Computed values

Formula	Space group	Functional	E$_{form}$ [eV/atom]	experiment
B$_2$CsNbO$_6$	Pmn2$_1$	PBE+D3	-2.53	-
jeppeite (K2Ti6O13)	C2/m	PBE+D3	-2.96	-
α-P4S3	Pnma	DFT (r2SCAN)	-0.17	formation enthalpy -0.22921 eV/atom
monoclinic purple tungsten oxide	-	optB86b-vdW	-2.28	formation enthalpy -13800 kJ/mol (monoclinic)
CsCl-type IrLu	-	r2SCAN0	-1.14	formation enthalpy -171 kJ/mol (298 K, high temperature calorimetry)
cubic Laves phase Ir$_2$Sc	-	MACE-MPA-0 (a learned potential that was trained on PBE), at its own relaxed structure and not DFT's	-0.74	formation enthalpy -198.9 kJ/mol (powder, direct synthesis calorimetry)
GaTi$_2$	P6$_3$/mmc	BEEF-vdW, with its ensemble's spread	-0.38	formation enthalpy -117 kJ/mol, or -0.404 eV per atom (give or take 0.015, by high-temperature direct synthesis calorimetry)
rock-salt NaCl	Fm-3m	DFT (PBEsol)	-1.85	formation enthalpy -411.3 kJ/mol (cubic, 298 K)
iron monoaluminide	Pm$\bar{3}$m	RPBE	-0.28	formation enthalpy -50 kJ/mol (B2)
δ-TaN	Fm-3m	HSEsol	-1.05	TaN (hexagonal): formation enthalpy -251 kJ/mol, or -1.3 eV/atom (298 K)
Ru2TiGe	Fm-3m	revPBE	-0.67	-
cadmium thioindate	Fd$\bar{3}$m	vdW-DF2	-0.64	-